{"formula": "Au2HgSiSe4", "sg": "I-42m, No. 121", "xc": "vdW-DF2", "volume [Å³ per atom]": 29.4}
{"formula": "HfPtSSe3", "sg": "Cm, No. 8", "xc": "r2SCAN+D3(BJ)", "mean electron mass [electron masses]": 0.49}
{"formula": "Hg2ZnSeTe2", "sg": "P3m1, No. 156", "case": "under an applied pressure of 2 GPa", "xc": "r²SCAN", "lattice constant a [Å]": 4.369, "lattice constant c [Å]": 10.87, "density [g/cm³]": 7.401, "mean distance to the nearest neighbour [Å]": 2.657, "shortest distance from Hg to its first shell of neighbours [Å]": 2.634, "longest distance from Hg to its first shell of neighbours [Å]": 2.769}
{"formula": "Ba2La2Cu2Se3S3", "sg": "Pm, No. 6", "case": "(001)-plane biaxial strain: +4.5%", "xc": "r²SCAN", "mean electron mass [electron masses]": 0.66}
{"formula": "Pb4Ga4GeS12", "sg": "P-421c, No. 114", "xc": "r²SCAN", "remark": "without LO-TO splitting", "top optical phonon [cm⁻¹]": 405}
{"formula": "gahnite (ZnAl2O4)", "case": "+1.5% shear deformation between [001] and [110]", "xc": "GGA-PBEsol", "mean electron mass [electron masses]": 0.34}
{"formula": "AgCuAl2S4", "sg": "I-42m, No. 121", "case": "under an applied pressure of 5 GPa", "xc": "GGA-PBEsol", "hole mass (harmonic mean over directions) [m_e]": 0.541}
{"formula": "6R-TaSe2", "sg": "R3m, No. 160", "xc": "LDA", "density of states within about 0.2 eV of the Fermi level [states/eV per atom]": 0.641}
{"formula": "HfNi3Si4", "sg": "Pm", "case": "-4.5% biaxial strain in the (010) plane", "xc": "GGA-PBEsol", "density of states within about 0.2 eV of the Fermi level [states/eV per atom]": 0.458, "energy relative to the unstrained cell [meV/atom]": 46.64, "mean in-plane stress, positive in tension [GPa]": -12.25}
{"formula": "SrVF6", "sg": "R-3m, No. 166", "xc": "r²SCAN", "remark": "doubtful", "mean electron mass [electron masses]": 7.94}
{"formula": "WSSe", "sg": "P-6m2, No. 187", "case": "P-6m2 ordered phase, 7% dissimilar pairs", "xc": "HSE06@PBE", "calculated band gap [eV]": 0.68, "measured": "WSSe (P3m1): optical gap = 1.9 eV (film, 1 layer, 0 K, photoluminescence)"}
{"formula": "MnCoFe2", "sg": "P4/mmm", "case": "+1.5% uniaxial strain along [001], other dimensions held", "xc": "rSCAN", "density of states within about 0.2 eV of the Fermi level [states/eV per atom]": 0.491, "mean Fermi velocity [10⁵ m/s]": 2.642, "spin polarisation near the Fermi level [%]": 63.01, "largest spin moment on one atom [μB]": 2.787}
{"formula": "CH8AsN3O4", "sg": "P21/c", "case": "at 4 GPa", "xc": "HSE06+D3", "lattice constant a [Å]": 5.531, "lattice constant b [Å]": 12.65, "lattice constant c [Å]": 7.813, "density [g/cm³]": 2.443, "mean distance to the nearest neighbour [Å]": 1.128, "shortest distance from N to its first shell of neighbours [Å]": 1.009, "measured": "CH8AsN3O4 (P21/c): a = 6.157, b = 13.705, c = 7.721 Å (single crystal, 295 K, single-crystal X-ray diffraction, on the paper's own axes)"}
{"formula": "Au3AgIn3Sn2", "sg": "C2221, No. 20", "xc": "SevenNet-0 (machine-learned potential)", "remark": "without LO-TO splitting", "top optical phonon [cm⁻¹]": 138}
{"formula": "NaAlO2", "sg": "P63/mmc", "case": "on the lattice of AgAlO2", "xc": "MS-PBEl", "mean electron mass [electron masses]": 0.39}
{"formula": "Pb3Mg2S5", "sg": "I4/mmm, No. 139", "xc": "GGA-PBEsol", "energy of formation [eV per atom]": -0.84}